DFT results

When Zr20Ru4Sb8H (space group P1) (NSP calculation) is calculated with DFT (r2SCAN), the mass density is 7.66 g/cm3, the atomization energy per atom is 5.57 eV/atom and the density of states at the Fermi level is 0.734 per eV per atom.
When DyPtGa2 (space group Cmcm) is calculated with DFT (r2SCAN), the shear modulus μ is 60 GPa and the E is 154 GPa.
We ran DFT (r2SCAN) on L12 Ag3In and found that its mass density is 9.92 g/cm3, its ΔE vs. competing phases is 13 meV per atom, its atomization energy per atom is 2.79 eV/atom and its density of states at the Fermi level is 0.29 per eV per atom.
We ran r2SCAN+U on YCoW2O8 (space group Pc) and found that its mass density is 7.47 g/cm3.
We ran DFT (r2SCAN) on erbium dialuminide (ErAl2) (space group Fd-3m) (remark: 4f moments left out) and found that its total magnetic moment per atom is 0.0 μB per atom. In experiments on it, the saturation moment per atom is 2.37 μB (C15).
We ran DFT (r2SCAN) on YFe2B6 (space group Immm) and found that its maximum local magnetic moment is 1.52 μB, its saturation magnetization is 0.00 T, its magnitude of the spin polarization at the Fermi level is 0.00 % and its energetic preference for ferromagnetism over the lowest-lying alternative ordering is -36 meV per magnetic atom.
We ran r2SCAN+rVV10 on In2TeS2 (space group R3m) and found that its volume per atom is 27 Å3/atom.
When Au8CrO4(AsO4)7 (space group C2) is calculated with DFT (r2SCAN), the ΔE_f is -0.8 eV/atom.
We ran DFT-PBEsol on the (110) surface of Pd6B (space group C2/c) and found that its workfunction is 4.7 eV.
We ran r2SCAN+rVV10 on BaB4S7 (space group Pmn2_1) and found that its shear modulus μ is 57 GPa and its E is 135 GPa.
We ran the study of a defect in HSE06 (with r2SCAN+rVV10's lattice and size correction) on interstitial Ag in I-Cu2MoS4 (space group I-42m) and found that its donor level below the CBM (HSE06) is 0.50 eV and its HSE06 depth of the defect's deepest level from the nearer band edge is 0.50 eV.
We ran a learned potential, on slabs that it relaxed and DFT didn't on MnCuGa (space group Imma) and found that its ⟨γ⟩_Wulff (MLIP-relaxed slabs, not DFT-relaxed) is 1.45 J/m², its area fraction of the dominant facet family in the Wulff shape (MLIP-relaxed slabs, no DFT relaxation) is 29 %, its flatness of the equilibrium crystal shape from slabs relaxed with a machine-learning potential rather than DFT is 1.208, its equilibrium crystal shape (ECS) elongation from MLFF-relaxed slabs without DFT relaxation is 1.01 and its Wulff shape sphericity (MLIP-relaxed slabs, no DFT relaxation) is 0.97.
When Rb2Ca(SeO3)2 (space group R-3m) is calculated with hybrid DFT (HSE06), the calculated bandgap energy is 6.0 eV.
When BaAg8Cd3Zn12Ga8S32 (space group P1) is calculated with r2SCANh, the calculated bandgap energy is 2.7 eV.
When DyMn6Ge6 (space group P6/mmm) is calculated with DFT (r2SCAN), the ΔE_f is -0.3 eV/atom.
We ran DFT (r2SCAN) on Ce2InGe2 (space group P4/mbm) and found that its mass density is 7.15 g/cm3, its ΔE vs. competing phases is -2 meV per atom, its atomization energy per atom is 4.41 eV/atom and its density of states at the Fermi level is 0.56 per eV per atom.
When a neutral O vacancy defect in tetragonal strontium titanate is calculated with DFT (r2SCAN), the change in total cell magnetization due to one vacancy is 0.00 μB.
We ran DFT (r2SCAN) on the (001) surface of W2Be (space group I4/mcm) and found that its surface energy is 3.7 J/m².
We ran r2SCAN+rVV10 on rock-salt lanthanum bismuthide and found that its ΔE_f is -1.3 eV/atom. In the lab, it shows a formation enthalpy of -53 kcal/mol (NaCl type).
We ran r2SCAN+rVV10 on a neutral Cu vacancy defect in Cu2HgSnTe2S2 (space group C2) and found that its change in total cell magnetization due to one vacancy is 0.00 μB.
When CaCr4C4 (space group I4/m) is calculated with DFT (r2SCAN), the total magnetic moment per atom is 0.3 μB per atom.
We ran r2SCAN+rVV10 on Bi3B5O12 (space group Pnma) and found that its volume per atom is 12 Å3/atom. Experimentally, Bi3B5O12 (Pnma) has a volume of 11.72 Å³/atom (diffraction).
When MgScAlO4 (space group C2/m) is calculated with r2SCAN+rVV10, the incompressibility is 181 GPa. As measured, MgScAlO4 (rhombohedral YbFe2O4-type layered, R-3m) has a bulk modulus of 143 GPa (300 K, high-pressure synchrotron powder XRD).
We ran r2SCAN, against HSE06's band edges on a substitutional Na impurity at the Bi site in Ba2Bi2O5 (space group P2_1/c) and found that its acceptor energy level E_A measured from the top of the valence band is 1.05 eV and its ionisation energy of the defect's deepest level with respect to the closer band edge is 1.13 eV.
We ran DFT (r2SCAN) on Mg2CdZnS4 (space group Pmn2_1) and found that its calculated bandgap energy is 3.0 eV.
When TlCuSe2 (space group I-42d) is calculated with DFT (r2SCAN), the incompressibility is 54 GPa.
When Ni4TiGeO8 (space group F-43m) is calculated with r2SCAN+U+rVV10, the mass density is 5.66 g/cm3 and the ΔE vs. competing phases is 6 meV per atom.
When Si2Te (space group Cmcm) is calculated with optB86b-vdW, the mass density is 3.95 g/cm3, the ΔE vs. competing phases is 45 meV per atom and the density of states at the Fermi level is 0.16 per eV per atom.
When Ca3MoO6 (space group P2_1/c) is calculated with hybrid DFT (HSE06), the calculated bandgap energy is 3.9 eV.
We ran DFT (r2SCAN) on the (10-10) surface of Pd2HfGa (space group P6_3/mmc) and found that its surface energy is 1.9 J/m².
We ran DFT (r2SCAN) on Sc4FeAl3 (space group Im-3m) and found that its total magnetic moment per atom is 0.1 μB per atom.
When ScRuGa3 (space group Pm-3m) is calculated with DFT (r2SCAN), the calculated bandgap energy is 0.0 eV.